Simulation summary

| compound | symmetry | case | functional | V/N [A^3/atom] | experimental value |
|---|---|---|---|---|---|
| barium tin sulfide (Ba₃SnS₄) | Pm-3m | - | MACE-MPA-0 (machine-learned potential) | 31.7 | - |
| ordered Sc₀.₆In₀.₂Al₀.₂N | R3m | (0001) biaxial strain, ε = +2.4% | PET-OMat-S (machine-learned potential) | 11.6 | - |
| monoclinic HfO₂ | P2₁/c | (001) biaxial strain, ε = +2.4% | DFT (PBEsol) | 11.6 | unstrained HfO2 (P21/c): volume 11.53 Å³/atom (diffraction) |
| cadmium tin oxide (CdSn₃O₄) | Pmm2 | P = 3 GPa | PBE+D3(BJ) | 16.0 | - |
| PtInAl intermetallic | F-43m | - | DFT (PBE) | 20.1 | - |
| ordered Mg₀.₂₅Zn₀.₇₅O | Cm | - | rigid-ion Morse (force field) | 11.7 | - |
| ordered Ge₀.₂₅Sn₀.₇₅O | P4mm | P = 3 GPa | DFT (PBE) | 16.3 | - |
| PtPd2NiGe4 | Pm | -3% biaxial strain in the (001) plane | DFT (PBE) | 15.6 | - |
| RuIn₂ intermetallic | Fddd | - | DFT (PBEsol) | 18.0 | - |
| ordered Sc₀.₂₅In₀.₅Ga₀.₂₅N | P3m1 | (0001) biaxial strain, ε = +2.4% | DFT (PBE) | 15.1 | - |
| As₄B₂Ba₃ | P2₁2₁2₁ | (010) biaxial strain, ε = +2% | SevenNet-l3i5+D3(BJ) (machine-learned potential) | 31.3 | - |
| L12 FeNi₃ | Pm-3m | under uniaxial strain of +1.5% in the [001] direction | SevenNet-0 (machine-learned potential) | 11.1 | unstrained FeNi3 (Pm-3m): volume 11.14 Å³/atom (diffraction) |
| TiNi | P4/nmm | +2% biaxial strain in the (001) plane | DFT (PBEsol) | 13.4 | unstrained TiNi (P21/m): volume 13.70 Å³/atom (diffraction) |
| PbSSnTe | R3m | - | rev-vdW-DF2 | 37.7 | - |
| L12 AuPd₃ | - | (110) biaxial strain, ε = +2% | DFT (PBE) | 16.3 | - |
| ordered Mg₀.₄Zn₀.₆O | R3m | - | rigid-ion Morse (force field) | 11.8 | - |
| yttrium gallium aluminum nitride (YGaAl₄N₆) | P3m1 | - | SevenNet-0 (machine-learned potential) | 12.0 | - |
| F₂H₂LaLi | R3m | P = 8 GPa | CHGNet 0.3.0 (machine-learned potential) | 11.3 | - |
| wurtzite SiGe | P63mc | - | PW91 | 22.3 | - |
| AlW intermetallic | Cmmm | - | PW91 | 15.4 | - |
| HfTaNi6 | P-6m2 | - | MACE-MPA-0 (machine-learned potential) | 12.6 | - |
| ordered In₀.₅Ga₀.₃₇₅Al₀.₁₂₅N | Pm | (001) biaxial strain, ε = -2% | DFT (PBE) | 13.3 | - |
| CoCuAl₂ intermetallic | P4/mmm | P = 4 GPa | DFT (PBE) | 12.2 | - |
| SiSn | P63mc | - | r²SCAN+D3(BJ)-ATM | 26.9 | - |
| zinc selenide (ZnSe) | - | (001) biaxial strain, ε = +2.4% | DFT (PBEsol) | 22.8 | unstrained ZnSe (F-43m): volume 22.76 Å³/atom (diffraction) |
| ordered Sn₀.₅Si₀.₅O₂ | Cmmm | (001) biaxial strain, ε = +2% | rigid-ion Morse (force field) | 10.3 | - |
| tantalum oxide (Ta₂O₅) | Cmmm | (100) biaxial strain, ε = +1% | PET-OMat-S+D3(BJ) (machine-learned potential) | 14.2 | unstrained Ta2O5 (Pmmm): volume 12.73 Å³/atom (diffraction) |
| zinc tantalum antimonide (ZnTaSb₂) | R3m | - | DFT (PBE) | 30.3 | - |
| GeHfO₃ | Pm-3m | - | MACE-MPA-0 (machine-learned potential) | 13.8 | - |
| zirconium tungsten nitride (ZrWN₂) | P-6m2 | - | DFT (PBEsol) | 10.8 | - |
| aluminum oxide (Al₂O₃) | R3m | under uniaxial strain of -1.2% in the [0001] direction | PET-MAD-S 1.6+D3(BJ) (machine-learned potential) | 8.9 | unstrained Al2O3 (R-3c): volume 8.50 Å³/atom (diffraction) |
| barium lead titanium oxide (BaPbTi₂O₆) | Amm2 | - | MACE-MPA-0+D3(BJ) (machine-learned potential) | 12.9 | - |